Within SevenNet-l3i5 (machine-learned potential), ordered Mg₀.₅Hg₀.₅F₂ (Cmmm) is found to have a formation energy of -2.46 eV/atom.
Ru₃Eu₂Ge₂Si₃ (Ibam) was studied in PBE+U, where its cell volume per atom equals 17.8 Å³ per atom.
Within LDA, TiWS₃Se (P3m1) (remark: doubtful) is found to have a density of states within about 0.2 eV of the Fermi energy of 0.282 states/eV per atom.
NiCo₄Si₁₀ (I4/m) (biaxially strained by -0.75% in the (001) plane) was studied in PBEsol, where its lattice constant a equals 8.344 Å, its unit-cell parameter c equals 5.377 Å, its density equals 5.103 g/cm^3, its ⟨d_NN⟩ equals 2.294 Å, its shortest Ni–X distance (X in the first shell) equals 2.320 Å and its longest center-to-vertex distance in the Ni coordination polyhedron equals 2.320 Å.
Within PBE, alpha-quartz silicon dioxide (under uniaxial strain of +3% in the [0001] direction, other dimensions fixed) is found to have a static dielectric constant ε_0 of 4.6. When unstrained SiO2 (quartz, P3121) is measured, the static permittivity is 4.6 (at 1 kHz).
NiPtFe (P3m1) (constrained to the FeCoNi lattice) was studied in PBE, where its density of states within about 0.2 eV of the Fermi energy equals 0.903 states/eV per atom, its mean carrier speed at the Fermi energy equals 3.852 10⁵ m/s, its degree of spin polarisation around E_F equals -17.30 % and its largest on-site spin moment equals 2.422 μB.
Within r2SCAN, Ta₃Si (Pm3̄n) (constrained to the V₃Si lattice) (remark: without LO-TO splitting) is found to have a highest-frequency Γ mode without LO–TO splitting of 434 cm-1.
Within PBEsol, GaInAsSb (Pmm2) (biaxially strained by -1.2% in the (100) plane) is found to have a lattice constant a of 4.323 Å, a b-axis lattice constant of 4.275 Å, a unit-cell parameter c of 6.050 Å, a density of 5.661 g/cm^3, a ⟨d_NN⟩ of 2.570 Å and a shortest In–X distance (X in the first shell) of 2.626 Å.
Al₄Co₂RhRu (Pmm2) was studied in PET-OMat-S (machine-learned potential), where its lowest q = 0 optical phonon frequency ν_opt (minus sign if imaginary) equals 72.60 cm-1.
ordered Ge₀.₇₅Si₀.₂₅O₂ (C2/m) was studied in PBEsol, where its effective mass of electrons equals 0.28 m0.
Al₆WTi (C2/m) was studied in PBE, where its density equals 5.300 g/cm^3, its ⟨d_NN⟩ equals 2.697 Å, its lattice constant a equals 9.277 Å, its b-axis lattice constant equals 3.801 Å, its unit-cell parameter c equals 7.674 Å and its ∠(a, c) of the conventional cell equals 114.3 deg.
fluorite-type strontium chloride (Fm3̄m) (biaxially strained by +1% in the (001) plane) was studied in PBE, where its lowest q = 0 optical phonon frequency ν_opt (minus sign if imaginary) equals 120.2 cm-1, its average high-frequency dielectric constant equals 2.858, its mean long-wavelength refractive index equals 1.690 and its optical birefringence (extraordinary minus ordinary) equals -0.003. In experiments on unstrained SrCl2 (Fm-3m), the refractive index is 1.65 (at 589 nm). In experiments on unstrained SrCl2 (fluorite, Fm-3m), the electronic permittivity is 2.72.
Within PBE, ordered Zr₀.₂₅Ti₀.₇₅N (Cmmm) (under uniaxial strain of +3% in the [100] direction) is found to have a density of states within about 0.4 eV of the Fermi energy of 0.416 states/eV per atom, a ΔE vs. the undeformed cell of 10.87 meV per atom and a tension-positive uniaxial stress of 11.16 GPa.
germanium(IV) sulfide (Pa3̄) (constrained to the SnS₂ lattice) was studied in PBE, where its theoretical band gap E_g equals 0.00 eV. As measured, unstrained GeS2 (amorphous) has an optical gap of 3.07 eV (298 K, Tauc gap).
Within PBE, Co₂CdO₃ (C2/m) (biaxially strained by +1% in the (001) plane) is found to have a cell volume per atom of 10.8 Å³ per atom.
Ni₂PtCoSi₄ (Pm) (under uniaxial strain of +0.8% in the [100] direction) was studied in PBE, where its longest center-to-vertex distance in the Pt coordination polyhedron equals 2.815 Å and its mean lateral strain ε_lat equals -0.309 %.
Within r2SCAN, HfTi₂BaO₆ (P4/mmm) is found to have a theoretical band gap E_g of 0.00 eV.
BiAsSe₄ (Cm) was studied in SCAN, where its theoretical band gap E_g equals 0.00 eV.
Within rSCAN, Nb (Im-3m) is found to have a density of states within about 0.2 eV of the Fermi energy of 1.488 states/eV per atom and a mean carrier speed at the Fermi energy of 5.735 10⁵ m/s.
ordered GeS₀.₂₅Se₀.₇₅ (Pmm2) was studied in rev-vdW-DF2, where its cell volume per atom equals 22.3 Å³ per atom.
Within PBE, ordered Sn₀.₂₅Si₀.₇₅O₂ (C2/m) (biaxially strained by +1% in the (100) plane) is found to have a direction-averaged hole mass m_h (harmonic mean) of 1.381 m0, a ΔE vs. the undeformed cell of 2.523 meV per atom and a direction-averaged in-plane stress σ_ip (positive for tension) of 4.739 GPa.
hexagonal YH₃O₃ was studied in PBE, where its formation energy equals -1.95 eV/atom. Experimentally, YH3O3 (P63/m) has a formation enthalpy of -339.5 kcal/mol (298 K).
ordered Mg₀.₅Zn₀.₅O (P4̄m2) (biaxially strained by -0.5% in the (001) plane) was studied in PBE, where its theoretical band gap E_g equals 1.90 eV. Experiment gives Mg0.5Zn0.5O (alloy) a band gap of 4.5 eV (film, metastable solid solution).
Within SevenNet-l3i5 (machine-learned potential), SrZrO3 (P4mm) is found to have a formation energy of -3.20 eV/atom. Experiment gives SrZrO3 (Pnma) a formation enthalpy of -422.6 kcal/mol (298 K).
Within PBEsol, In₂NiCo₃ (Amm2) is found to have a theoretical band gap E_g of 0.00 eV.
Within PBEsol, WVZrC₂ (R3m) is found to have a cell volume per atom of 12.0 Å³ per atom.
Within r2SCAN, Cr₂Sr₅SbO₁₀ (I4/mmm) is found to have a largest on-site spin moment of 2.380 μB.
C15 yttrium dialuminide was studied in PET-MAD-S 1.6 (machine-learned potential) (remark: without LO-TO splitting), where its highest-frequency Γ mode without LO–TO splitting equals 363 cm-1.
MnP-type iron monophosphide (biaxially strained by +3% in the (010) plane) was studied in PBEsol, where its longest center-to-vertex distance in the P coordination polyhedron equals 2.625 Å and its lattice strain perpendicular to the (010) planes equals -2.608 %.
PbSi₅C₃Ge₃ (P3m1) (constrained to the NbSi₅C₃Ge₃ lattice) was studied in rev-vdW-DF2, where its ⟨d_NN⟩ equals 2.196 Å and its ⟨d_NN⟩ (Pb site, 10-fold coordination) equals 3.097 Å.
VNi2 (I4/mmm) was studied in PBE, where its cell volume per atom equals 11.6 Å³ per atom. When VNi2 (Immm) is measured, the volume is 11.57 Å³/atom (diffraction).
Ruddlesden-Popper ZrBa₂S₄ (biaxially strained by -0.5% in the (001) plane) was studied in r2SCAN, where its theoretical band gap E_g equals 0.93 eV.